Simulation summary

At the CHGNet 0.3.0 (machine-learned potential) level, BaEuAg2Cu2Ge4 [C222, no. 21] (uniaxial strain ∥ [001]: +1%) shows a volume of 21 Å³/atom. At the r2SCAN level, X2-Y2SiO5 [C2/c, no. 15] ((010) plane strained biaxially by +1%) shows a volume of 14 Å³/atom. Experimentally, unstrained Y2SiO5 (C2/c) has a volume of 13.32 Å³/atom (diffraction). At the rev-vdW-DF2 level, HfSn2S4Se2 [Cm, no. 8] shows a volume of 24 Å³/atom. At the PET-MAD-S 1.6 (machine-learned potential) level, ZrAgAl [P-62m, no. 189] shows a volume of 19 Å³/atom. According to HSE06, SiSn [Pnnm, no. 58] has a volume of 27 Å³/atom. At the SevenNet-l3i5 (machine-learned potential) level, Mg2Hf2Pt4SbAs3 [C2, no. 5] ((001) plane strained biaxially by -1.6%) shows a volume of 20 Å³/atom. According to r2SCAN, InGa2BP4 [R3m, no. 160] has a volume of 19 Å³/atom. According to PET-OMat-S (machine-learned potential), B2 TaRu [Pm-3m] has a volume of 16 Å³/atom. As measured, TaRu (Pm-3m) has a volume of 16.19 Å³/atom (diffraction). At the MACE-MPA-0 (machine-learned potential) level, Mg2Cd2ZnO5 [Cm] shows a volume of 14 Å³/atom. At the PET-OMat-S (machine-learned potential) level, Mg4Pt2Ag [R-3m, no. 166] shows a volume of 19 Å³/atom. At the HSE06 level, KAlSeTe [P2221, no. 17] shows a volume of 33 Å³/atom. According to LDA, KBaP [F-43m] (+2.4% biaxial strain in the (110) plane) has a volume of 35 Å³/atom.